Computed values

Within DFT-LDA, Ta5Nb in Cmmm is found to have a calculated band gap of 0.00 eV.
Within DFT (PBEsol), Sn3Sb4 in P63/m (at 3 GPa) is found to have a lattice constant a of 8.721 Å, a lattice constant c of 5.344 Å, a density of 7.956 g/cm³, a mean distance to the nearest neighbour of 3.223 Å and a shortest distance from Sn to another atom of 3.221 Å.
Within DFT (PBE), SiWN2 in P3m1 is found to have a density of states within about 0.2 eV of the Fermi level of 0.089 states/eV per atom.
hexagonal CdSe was studied in LAK, where its volume equals 30.4 Å³/atom. In the lab, it shows a volume of 28.05 Å³/atom (diffraction).
FeNi3 in I4/mmm was studied in DFT (PBEsol), where its density equals 9.099 g/cm³, its mean distance to the nearest neighbour equals 2.463 Å, its lattice constant a equals 3.483 Å, its lattice constant c equals 6.976 Å and its shortest distance from Ni to another atom equals 2.463 Å.
ordered In0.5Ga0.5Sb in P3m1 was studied in DFT (PBEsol), where its bulk modulus equals 47 GPa.
Within r²SCAN+D3(BJ), ordered Ga2S1.5Te1.5 in C2/m (at 3 GPa) is found to have a volume of 22.0 Å³/atom.
MnCl2 in C2/m (-3.6% biaxial strain in the (001) plane, other dimensions held) was studied in rVV10, where its net moment equals 0.00 μB/atom.
ScAlBi2 in R-3m was studied in rSCAN (remark: doubtful: it includes the strain energy of another functional's geometry), where its energy of formation equals -0.17 eV/atom.
Ga2B4N3P3 in P3m1 (keeping the Al2B4N3P3 lattice) was studied in DFT-LDA, where its calculated band gap equals 0.00 eV.
Within PET-OMat-S (machine-learned potential), Al6Co2RhRu3 in Cm (biaxial ε∥ = -3.6%, (001) plane) is found to have a volume of 12.3 Å³/atom.
SnNb3 in Pm-3m was studied in DFT (PBEsol), where its volume equals 18.2 Å³/atom. Experiment gives SnNb3 (Pm-3n) a volume of 18.42 Å³/atom (diffraction).
Within GFN1-xTB (tight binding), zinc-blende InAs in F-43m (+2.4% biaxial strain in the (111) plane) is found to have a volume of 28.8 Å³/atom. Experimentally, unstrained InAs (F-43m) has a volume of 27.79 Å³/atom (diffraction).
Within DFT (PBEsol), Hf2GeSiS2 in P-4m2 is found to have an elastic constant C44 of 89.59 GPa.
half-Heusler NiTbSb was studied in PET-OMat-S (machine-learned potential), where its shear modulus (Hill average) equals 60.30 GPa, its Young's modulus (Hill average) equals 149.3 GPa, its elastic constant C11 equals 198.5 GPa, its elastic constant C12 equals 43.20 GPa, its elastic constant C44 equals 50.87 GPa and its Poisson's ratio (Hill average) equals 0.238.
Within PET-OMAD-S (machine-learned potential), TaV2HfN4 in P3m1 is found to have a shear modulus (Hill average) of 155.7 GPa, a Young's modulus (Hill average) of 397.0 GPa, an elastic constant C11 of 516.1 GPa, an elastic constant C12 of 178.9 GPa, an elastic constant C13 of 174.8 GPa and an elastic constant C33 of 559.0 GPa.
An atomically thin sheet of Mo3WSSe7 (biaxial strain ε∥ = +2%) was studied in DFT (PBEsol), where its calculated smallest direct gap equals 1.276 eV.
Within PBE+D3(BJ), ordered W0.75Mo0.25Te2 in Pm (at 4 GPa) is found to have a longest distance from W to its first shell of neighbours of 2.838 Å and a change in volume of -6.268 %.
Sn2RbKO3 in R-3m was studied in DFT-LDA, where its calculated band gap equals 0.82 eV.
Li4Fe5Sb3O16 in P1 was studied in PBE+U, where its net moment equals 0.18 μB/atom.
Within SevenNet-l3i5 (machine-learned potential), Pb3HfTi2O9 in Cmmm (at 2 GPa) is found to have a volume of 13.0 Å³/atom.
Within SevenNet-l3i5 (machine-learned potential), Ag3Sb in Pm-3m is found to have a longitudinal speed of sound in a polycrystal of 3.209 km/s, a transverse speed of sound in a polycrystal of 1.173 km/s and an elastic Debye temperature of 146.2 K.
Within HSE06@PBE, ZrCl4 in P2/c ((010) plane strained biaxially by +2.4%, remaining dimensions unchanged) is found to have a calculated band gap of 5.24 eV.
Within rev-vdW-DF2, ordered W0.5Mo0.5S2 in P-6m2 (uniaxial strain ∥ [0001]: +0.5%) (remark: without LO-TO splitting) is found to have a top optical phonon of 459 cm-1.
Pt2SiGe in Pmc21 (+0.5% biaxial strain in the (001) plane) was studied in DFT (PBE), where its longest distance from Pt to its first shell of neighbours equals 3.003 Å and its strain normal to the (001) plane equals -0.498 %.
Within DFT (PBEsol), PbCa2O4 in Pbam is found to have a mean electron mass of 0.37 m_e.
K3Mn2Cl7 in I4/mmm was studied in r2SCAN meta-GGA, where its largest spin moment on one atom equals 4.548 μB.
ordered In0.6Ga0.4N in Cm was studied in PET-OMat-S (machine-learned potential), where its volume equals 14.2 Å³/atom.
W3MoSe8 in Imm2 (+0.5% biaxial strain in the (001) plane) was studied in GFN1-xTB (tight binding) (remark: doubtful), where its mean electron mass equals 0.77 m_e.
Within DFT (PBE), MnTe in P63/mmc (biaxial ε∥ = +2.4%, (0001) plane) (remark: doubtful: it relaxed to a cell whose proportions differ from the given one's by over 8%) is found to have an energy relative to the unstrained cell of 5.536 meV/atom and a mean in-plane stress, positive in tension of 1.690 GPa.
Within DFT (PBEsol), NbTa2TiO8 in Immm (uniaxial strain ∥ [100]: +2%) is found to have a calculated band gap of 0.00 eV.
Cs2Se in P63/mmc was studied in revPBE+D3(BJ) (remark: doubtful: it includes the strain energy of another functional's geometry), where its energy of formation equals -1.04 eV/atom.